Simulation summary

Task: estimate the r²SCAN result for rhombohedral H4Si6CO12 [R-3m, No. 166].
Answer: formation energy -2.40 eV/atom

Q: What does r²SCAN give for hexagonal LiBa4SbSe3 [P63/mmc, No. 194]?
A: The energy required to release solid Se is 4.76 eV/atom and the mass fraction released as Se in the first step is 25.9 %.

Task: estimate the a fit to the RPA's screening (on r²SCAN's bands) result for RbSnSb [P63mc].
Answer: inverse screening length μ 1.07 Å⁻¹

Task: estimate the GGA-PBE result for tetragonal Cr2PtAu [I4/mmm, No. 139].
Answer: density 13.64 g/cm^3, E_compound − E_competing phases 64 meV per atom, cohesive energy Ec 4.31 eV/atom and N(EF) 0.83 per eV per atom

Q: What does r²SCAN give for orthorhombic YBS3 [Pna21, No. 33]?
A: The clamped-ion permittivity ε∞ computed with the r2SCAN functional is 6.20.

Q: What does r²SCAN give for orthorhombic ThNbO4F [Pnma, No. 62]?
A: The volume per atom is 16.9 Å³/atom.

Q: What does GGA-PBE give for rhombohedral HgIn6Bi2 [R-3m, No. 166]?
A: The formation energy is 0.04 eV/atom.

Q: What does LDA give for cubic Rb2KGaF6 [Fm-3m, No. 225]?
A: The calculated bandgap is 6.35 eV.

Task: estimate the GGA-PBE result for orthorhombic YB2C2 [Pbam, No. 55].
Answer: net magnetic moment μ 0.00 μB/atom

Task: estimate the r²SCAN result for monoclinic NaBr2 [C2/m, No. 12].
Answer: volume per atom 30.6 Å³/atom

Q: What does r²SCAN+rVV10 give for monoclinic KSc2InSe4 [P2/m, No. 10]?
A: The formation energy is -1.63 eV/atom.

Task: estimate the GGA-PBE result for tetragonal HfSiTe (hafnium silicon telluride) [P4/nmm, No. 129].
Answer: volume per atom 23.3 Å³/atom
In the lab, it shows a volume of 21.84 Å³/atom (diffraction).

Task: estimate the r²SCAN result for Pd5Be2Tl [P4/mmm].
Answer: shear modulus μ 53 GPa and Young's modulus E 144 GPa

Q: What does r²SCAN give for Li3CuB2 [P3m1]?
A: The formation energy is -0.03 eV/atom.

Q: What does r²SCAN give for LiHg3 [P63/mmc]?
A: The net magnetic moment μ is 0.00 μB/atom.

Task: estimate the r²SCAN+rVV10 result for cubic Pb2AlOsO6 [Fm-3m, No. 225].
Answer: density 10.34 g/cm^3, E_compound − E_competing phases 65 meV per atom and cohesive energy Ec 5.30 eV/atom

Task: estimate the PBEsol, harmonic result for trigonal K4Cu2Sb3Te8 [P-3m1, No. 164].
Answer: PBEsol frequency of the lowest zone-center optical mode (imaginary given as negative) -14 cm⁻¹, highest Γ-point phonon frequency without LO-TO splitting (PBEsol) 169 cm⁻¹, lowest phonon frequency at cell-doubling q-points (PBEsol, negative if imaginary) -15 cm⁻¹, GGA-PBEsol frequency of the leading phonon instability (negative, 0 if absent) -15 cm⁻¹ and maximum phonon frequency (PBEsol) 169 cm⁻¹

Q: What does PBEsol+U+V give for monoclinic CoCrO(PO4) [C2/c, No. 15] (element: Co)?
A: The average linear-response Hubbard U is 7.64 eV, the mean extended Hubbard parameter V for metal–ligand pairs (linear response) is 0.98 eV and the d-state share of the valence band edge calculated with PBEsol+U+V is 18 %.

Q: What does PBE0 give for tetragonal RbTeF5 [I4mm, No. 107]?
A: The calculated smallest direct band-gap energy Eg,dir is 7.67 eV, the density is 2.42 g/cm^3 and the E_compound − E_competing phases is 41 meV per atom.

Task: estimate the GGA-PBE result for B2 ScAg [Pm-3m, No. 221].
Answer: bulk modulus 82 GPa

Task: estimate the GGA-PBE result for Mn3WO6 [R3].
Answer: formation energy -1.68 eV/atom

Task: estimate the r²SCAN+D4 result for triclinic C8N4S8 [P-1, No. 2].
Answer: net magnetic moment μ 0.00 μB/atom

Q: What does r²SCAN+U give for monoclinic Ca4FeO5 [C2/m, No. 12]?
A: The volume per atom is 13.0 Å³/atom.

Q: What does r²SCAN+U give for monoclinic CsFe2P5O16 [Pc, No. 7]?
A: The volume per atom is 14.2 Å³/atom.